Within HSE06 hybrid DFT, ordered CdSe$_{0.375}$Te$_{0.625}$ (Pm, #6) (Pm site ordering, fraction of unlike pairs = 46%) is found to have a calculated energy gap of 1.1 eV.
Within r2SCAN meta-GGA, HfSn2 (P6222) (-1.2% biaxial strain in the (0001) plane) (remark: doubtful) is found to have an elastic strain energy of 5.047 meV atom⁻¹.
Experiment gives Sc (P63/mmc) a volume of 25.00 Å³/atom (diffraction). Within GGA-PBE, hcp scandium is found to have an atomic volume of 25 Å³ per atom.
La$_{2}$Li$_{3}$Ag (R$\bar{3}$m, #166) was studied in GGA-PBEsol, where its atomic volume equals 23 Å³ per atom.